Computed values

With HSE12s, we obtain for NiPdZn2As2 (P-4m2) (+0.75% uniaxial strain along [100]) a volume of 16.1 Å³ per atom.
With DFT-PBEsol, we obtain for CdMgZnSSe2 (Cc) (+1.5% uniaxial strain along [010]) a static dielectric constant of 9.1.
With PET-OMAD-S (machine-learned potential), we obtain for K2PdS2 (Cmc21) an elastic Debye temperature of 237.1 K.
With vdW-DF2, we obtain for PbGeSi (P-1) a density of states within about 0.4 eV of the Fermi level of 0.136 states/eV per atom.
Calculations on YLiSTe (R-3m) with HSE12 yield a calculated band gap of 3.11 eV.
Calculations on Lu (P63/mmc) (+3% biaxial strain in the (11-20) plane) with DFT-r2SCAN yield a lowest optical phonon at the zone centre (negative if imaginary) of 62.88 cm⁻¹, an electron-phonon coupling constant λ of 0.739 and an electrons' mean free path at 300 K of 2.029 nm. In experiments on unstrained Lu (P63/mmc), the electron–phonon coupling constant is 0.31.
With DFT (LDA), we obtain for ZrV2B6 (P6/mmm) a density of states within about 0.2 eV of the Fermi level of 0.405 states/eV per atom.
Calculations on ReB2-type RuB2 (-1% uniaxial strain parallel to [0001]) with r2SCAN+SOC yield a volume of 8.8 Å³ per atom. In experiments on unstrained RuB2 (Pmmn), the volume is 8.97 Å³/atom (diffraction).
With DFT-HSE06, we obtain for Ti3Ru (Immm) (+2% biaxial strain in the (001) plane, other dimensions held) a calculated band gap of 0.00 eV.
With PET-MAD-S 1.6 (machine-learned potential), we obtain for LaSF (P63/mmc) a mean lattice thermal conductivity at 300 K of 3.492 W/(m K), a lattice thermal conductivity across the c axis at 300 K of 3.853 W/(m K), a lattice thermal conductivity along the c axis at 300 K of 2.770 W/(m K) and a mean lattice thermal conductivity at 300 K with a single isotope of each element of 3.495 W/(m K).
Calculations on La2Se2HF (P-6m2) with DFT-PBEsol yield a mean electronic relative permittivity of 7.424, a long-wavelength refractive index (mean over directions) of 2.725 and a birefringence (extraordinary less ordinary index) of 0.022.
Calculations on SrFe2O6 (P-31m) with SevenNet-0 (machine-learned potential) (remark: not the ground state) yield an elastic constant C44 of 25.36 GPa, a highest zone-centre vibration of the computed cell of 508.4 cm⁻¹, a Poisson's ratio (Hill average) of 0.332, a longitudinal speed of sound in a polycrystal of 4.626 km/s, a transverse speed of sound in a polycrystal of 2.318 km/s and an elastic Debye temperature of 328.1 K.
With r2SCAN+SOC, we obtain for Ir2Rh2Cu (Cm) (under 5 GPa) a density of states within about 0.2 eV of the Fermi level of 0.943 states/eV per atom.
With DFT-HSE06, we obtain for ScTiPt2 (P4/mmm) a calculated band gap of 0.00 eV.
Calculations on CdAl2GeSbAs3 (Cm) with GW (G0W0 from HSE06) yield a calculated band gap of 1.63 eV.
With DFT-HSE06, we obtain for YScO2H2 (P-4m2) a mean electron effective mass of 0.79 electron masses.
Calculations on wurtzite InAs (P63mc) with DFT-PBEsol yield a lowest optical phonon at the zone centre (negative if imaginary) of 38.33 cm⁻¹.
Calculations on fergusonite LuTaO4 (C2/c) with DFT-PBEsol (remark: without LO-TO splitting) yield a highest zone-center phonon frequency of 808 cm⁻¹.
With DFT-r2SCAN, we obtain for Y2AgCu3 (P4mm) a density of states within about 0.2 eV of the Fermi level of 0.382 states/eV per atom, a Drude plasma energy (mean over directions) of 4.343 eV, a Drude plasma energy (in the basal plane) of 4.715 eV, a Drude plasma energy (along c) of 3.482 eV, a resistivity times mean free path, ρλ (mean over directions) of 16.10 10⁻¹⁶ Ω m² and a resistivity times mean free path, ρλ (in the basal plane) of 13.77 10⁻¹⁶ Ω m².
Calculations on CoRh2Ni (I-4m2) (lattice fixed to that of CoRh2Pt) with SCAN yield a calculated band gap of 0.00 eV.
With DFT-PBEsol, we obtain for Rb2GeCl2Br4 (C2/m) a formation energy of -1.32 eV per atom.
Calculations on Rh4Pt (I4/m) (lattice fixed to that of Rh4Ni) with DFT-HSE06 yield a density of states within about 0.2 eV of the Fermi level of 0.880 states/eV per atom.
Calculations on Heusler Co2MnSb (Fm-3m) with CHGNet 0.3.0 (machine-learned potential) (remark: without LO-TO splitting) yield a highest zone-center phonon frequency of 137 cm⁻¹.
Calculations on K2H6GeO6 (R-3) with DFT-PBEsol yield a static dielectric constant of 6.9.
With r2SCAN+D3(BJ)-ATM, we obtain for InAlWO6 (P-31c) (+3% biaxial strain in the (0001) plane, other dimensions held) (remark: without LO-TO splitting) a highest zone-center phonon frequency of 787 cm⁻¹.
With DFT-PBEsol, we obtain for Al2NP (Pmn21) (at 3 GPa) (remark: doubtful: the gap is so narrow that the bands may be crossed or inverted) a calculated smallest direct gap of 0.184 eV.
Calculations on Sc3Sb2 (R-3m) with DFT-r2SCAN yield a density of 4.856 g/cm³, a mean distance to the nearest neighbour of 2.894 Å, a lattice constant a of 6.484 Å, a lattice constant c of 21.33 Å and a mean distance from the Sb site to its first shell of neighbours of 3.063 Å.
With N12, we obtain for antiperovskite Sr3SnO (Pm-3m) (+2.4% biaxial strain in the (001) plane, other dimensions held) a lowest optical phonon at the zone centre (negative if imaginary) of 83.84 cm⁻¹.
With PET-MAD-S 1.6 (machine-learned potential), we obtain for K2Na2TiTe4 (C222) a formation energy of -1.09 eV per atom.
Calculations on PtP2 (C2/c) with DFT-HSE06 yield a calculated band gap of 0.62 eV.
Calculations on Na2Sc2S3Te (C2) with DFT-r2SCAN (remark: doubtful: it relaxed to a cell whose proportions differ from the given one's by over 8%) yield a formation energy of -1.66 eV per atom.
Calculations on CuAuSn (I4/mmm) with optB88-vdW yield a density of states within about 0.2 eV of the Fermi level of 0.327 states/eV per atom.